{"compound": "LaIr3Ge2", "space_group": "P6/mmm", "system": "neutral Ge vacancy, 36-atom cell, from the pure elements", "method": "PET-OMAD-S (machine-learned potential)", "E_form [eV]": 1.95}
{"compound": "orthorhombic SnGe7", "space_group": "Pmm2", "system": "Bi atom occupying a Sn lattice site (Bi_Sn), 1 of 4 replaced", "method": "LDA", "remark": "doubtful", "energy of substitution [eV]": 0.77}
{"compound": "rhombohedral AsSbSe2Te", "space_group": "R3m", "system": "nanosheet, N = 2 layers", "method": "HSE06@PBE", "remark": "doubtful", "E_vac − E_CBM [eV]": 4.57}
{"compound": "monoclinic HfZrS4", "space_group": "P2/m", "system": "nanosheet, N = 2 layers", "method": "LDA", "E_vac − E_CBM [eV]": 5.62}
{"compound": "stannite-type copper zinc germanium sulfide", "system": "neutral Cu interstitial (Cu_i), 32-atom cell, μi = μi(pure element)", "method": "r2SCAN", "E_form [eV]": 2.26}
{"compound": "trigonal Pd2AgSn2", "space_group": "P3m1", "method": "PET-OMat-S (machine-learned potential)", "C44 [GPa]": 22.88, "ν (Hill average)": 0.376, "isotropic aggregate VP [km/s]": 3.772, "polycrystalline transverse sound velocity [km/s]": 1.679, "elastic-constant Debye temperature TD [K]": 207.3}
{"compound": "monoclinic HfTiSi4(001) slab", "space_group": "C2/m", "system": "6.4 Å thick film", "method": "PBEsol", "γ_surf [J m⁻²]": 1.80}
{"compound": "tetragonal HfNi2Si2", "space_group": "I4/mmm", "system": "neutral Hf-on-Ni antisite defect (Hf_Ni), 25-atom cell, μi = μi(pure element)", "method": "PBEsol", "E_form [eV]": 2.75}
{"compound": "Hg2ZnS2Se", "space_group": "P3m1", "system": "(11-20) surface, 8.3 Å film", "method": "PBEsol+D3(BJ)", "remark": "doubtful: it includes the strain energy of another functional's geometry", "γ_surf [J m⁻²]": 0.42}
{"compound": "hexagonal NbW3Se8", "space_group": "P-6m2", "method": "r2SCAN", "density of states within about 0.4 eV of the Fermi energy [states/eV per atom]": 0.228}
{"compound": "cubic MnPtNi6", "space_group": "Fm-3m", "system": "Mg atom occupying a Mn lattice site (Mg_Mn), 1 of 4 replaced", "method": "PBEsol", "density of states within about 0.4 eV of the Fermi energy [states/eV per atom]": 1.206, "spin polarisation in the vicinity of the Fermi level [%]": -30.65, "total spin magnetic moment of the cell [μ_B]": 24.87, "maximum spin magnetic moment on a single atom [μ_B]": 3.421}
{"compound": "tetragonal Pb2CO3Br2", "space_group": "P4/mbm", "system": "Se atom occupying a Br lattice site (Se_Br) (13-fold site), 1 of 8 replaced", "method": "SCAN", "remark": "doubtful: it includes the strain energy of another functional's geometry", "energy of substitution [eV]": 2.55}
{"compound": "Cu3Ti-type Cu3Sn", "measured": "volume 14.05 Å³/atom (diffraction)", "method": "MACE-MPA-0 (machine-learned potential)", "volume [Å3/atom]": 14.4}
{"compound": "SiGe", "space_group": "R-3m", "system": "(11-20) surface, 5.9 Å film, hydrogen-capped", "measured": "Si0.5Ge0.5 (alloy, amorphous): optical gap 1.43 eV (film, hydrogenated a-Si,Ge:H, about 50 at.% Ge, magnetron sputtered, Tauc plot)", "method": "PBEsol", "calculated E_gap [eV]": 1.41}
{"compound": "rock-salt scandium nitride", "measured": "band gap 1.2 eV (rock salt, ARPES)", "method": "HSE06+D3(BJ)", "calculated E_gap [eV]": 0.93}
{"compound": "orthorhombic Ta2MoSi6", "space_group": "C222", "method": "PET-MAD-S 1.6 (machine-learned potential)", "remark": "without LO-TO splitting", "highest optical phonon frequency at Γ [1/cm]": 415}
{"compound": "sinoite (disilicon dinitride oxide)", "system": "(110) face, 14.1 Å thick film", "method": "PBE", "remark": "doubtful: it includes the strain energy of another functional's geometry", "γ_surf [J m⁻²]": 1.80}
{"compound": "Heusler NbRu2Al(110) slab", "system": "4.4 Å thick film", "method": "SevenNet-l3i5 (machine-learned potential)", "γ_surf [J m⁻²]": 2.40}
{"compound": "delta-AuSn(10-10) slab", "system": "15.3 Å thick film", "method": "r²SCAN+D3(BJ)-ATM", "WF [eV]": 4.29}
{"compound": "tetragonal ZrTaC2", "space_group": "P4/mmm", "method": "PET-MAD-S 1.6 (machine-learned potential)", "volume [Å3/atom]": 12.0}
{"compound": "trigonal TiWN(11-20) slab", "space_group": "P3m1", "system": "4.5 Å thick film", "method": "PET-MAD-S 1.6 (machine-learned potential)", "γ_surf [J m⁻²]": 3.00}
{"compound": "orthorhombic zinc germanium nitride(010) slab", "system": "6.5 Å thick film", "measured": "bulk ZnGeN2 (Pna21): band gap 3.3 eV (approximate value)", "method": "HSE06@PBE", "calculated minimum direct energy gap [eV]": 2.866}
{"compound": "trigonal Ge3Si2C3", "space_group": "P3m1", "system": "neutral C vacancy (V_C) (site 1 of 3), 32-atom simulation cell", "method": "PBE", "density of states within about 0.4 eV of the Fermi energy [states/eV per atom]": 0.180}
{"compound": "monoclinic W3MoN4", "space_group": "Cm", "method": "PBE", "density of states within about 0.4 eV of the Fermi energy [states/eV per atom]": 0.539}
{"compound": "trigonal SrCdSnH2(11-20) slab", "space_group": "P3m1", "system": "9.5 Å thick film", "method": "HSE06", "E_vac − E_CBM [eV]": 3.58}
{"compound": "cubic iron", "space_group": "Fm-3m", "method": "PBEsol", "remark": "doubtful", "density of states within about 0.2 eV of the Fermi energy [states/eV per atom]": 1.604, "⟨vF⟩ [10⁵ m/s]": 3.785}
{"compound": "cubic niobium monocarbide", "space_group": "F-43m", "system": "Sb atom occupying a Nb lattice site (Sb_Nb), 1 of 16 replaced", "method": "TPSS", "density of states within about 0.4 eV of the Fermi energy [states/eV per atom]": 0.462}
{"compound": "PbBrI", "space_group": "P3m1", "method": "LDA", "calculated minimum direct energy gap [eV]": 2.056}
{"compound": "G-phase MnAl12(001) slab", "system": "3.7 Å thick film", "method": "r2SCAN", "mean nearest-neighbour distance [Å]": 2.649, "slab thickness d between the centres of the outermost atoms [Å]": 2.762, "smallest interatomic separation [Å]": 2.607}
{"compound": "B2 MgAu", "space_group": "Pm-3m", "system": "(110) surface, 6.9 Å film", "method": "PBEsol", "mean nearest-neighbour distance [Å]": 2.785, "slab thickness d between the centres of the outermost atoms [Å]": 4.703, "smallest interatomic separation [Å]": 2.743}
{"compound": "monoclinic zirconium disilicide", "space_group": "C2/c", "system": "Mo atom occupying a Zr lattice site (Mo_Zr), 1 of 10 replaced", "method": "PBE", "cell length a [Å]": 3.683, "unit-cell parameter b [Å]": 14.70, "length of lattice vector c [Å]": 3.662, "⟨dNN⟩ (dopant site, 10-fold coordination) [Å]": 2.751, "relative change in volume per atom [%]": -1.609}
{"compound": "MgAgAs-type LuAuSn(110) slab", "system": "4.6 Å thick film", "method": "r²SCAN+D3(BJ)", "IP [eV]": 3.89}